DFT results

## LiCeGe2 [Pnma, orthorhombic]
r2SCAN results
remark: metallic, and in good metals electrons carry most of the heat
ratio of bulk modulus to shear modulus: 1.26
longitudinal sound velocity: 4.49 km s⁻¹
v_t: 2.79 km s⁻¹
Debye velocity: 3.07 km s⁻¹
Debye temp.: 332 K
minimum lattice contribution to the thermal conductivity: 0.74 W/(m·K)

## BaYCuTe3 [Cmcm, orthorhombic]
r2SCAN+rVV10 results
ratio of bulk modulus to shear modulus: 1.97
longitudinal sound velocity: 3.42 km s⁻¹
v_t: 1.88 km s⁻¹
Debye velocity: 2.10 km s⁻¹
Debye temp.: 199 K
minimum lattice contribution to the thermal conductivity: 0.41 W/(m·K)

## half-Heusler yttrium platinum bismuthide
r2SCAN+rVV10 results
remark: metallic, and in good metals electrons carry most of the heat
ratio of bulk modulus to shear modulus: 2.11
longitudinal sound velocity: 3.87 km s⁻¹
v_t: 2.09 km s⁻¹
Debye velocity: 2.33 km s⁻¹
Debye temp.: 238 K
minimum lattice contribution to the thermal conductivity: 0.53 W/(m·K)
measured: Debye temperature 222 K (single crystal, calorimetric, relaxation calorimetry)

## Y2CuSi [Amm2, orthorhombic]
r2SCAN results
remark: metallic, and in good metals electrons carry most of the heat
ratio of bulk modulus to shear modulus: 1.58
longitudinal sound velocity: 5.32 km s⁻¹
v_t: 3.12 km s⁻¹
Debye velocity: 3.46 km s⁻¹
Debye temp.: 366 K
minimum lattice contribution to the thermal conductivity: 0.81 W/(m·K)

## La8Zn2Si [C2/m, monoclinic]
r2SCAN results
remark: metallic, and in good metals electrons carry most of the heat
ratio of bulk modulus to shear modulus: 2.75
longitudinal sound velocity: 2.88 km s⁻¹
v_t: 1.42 km s⁻¹
Debye velocity: 1.60 km s⁻¹
Debye temp.: 152 K
minimum lattice contribution to the thermal conductivity: 0.32 W/(m·K)

## RbAgCeF6 [P312]
r2SCAN results
ratio of bulk modulus to shear modulus: 3.84
longitudinal sound velocity: 2.66 km s⁻¹
v_t: 1.17 km s⁻¹
Debye velocity: 1.32 km s⁻¹
Debye temp.: 141 K
minimum lattice contribution to the thermal conductivity: 0.36 W/(m·K)

## C6H7IO3 [P21, monoclinic]
r2SCAN+rVV10 results
ratio of bulk modulus to shear modulus: 2.10
longitudinal sound velocity: 3.25 km s⁻¹
v_t: 1.75 km s⁻¹
Debye velocity: 1.96 km s⁻¹
Debye temp.: 266 K
minimum lattice contribution to the thermal conductivity: 0.78 W/(m·K)

## CsDyCdTe3 [Cmcm, orthorhombic]
r2SCAN+rVV10 results
ratio of bulk modulus to shear modulus: 1.51
longitudinal sound velocity: 2.65 km s⁻¹
v_t: 1.57 km s⁻¹
Debye velocity: 1.74 km s⁻¹
Debye temp.: 156 K
minimum lattice contribution to the thermal conductivity: 0.29 W/(m·K)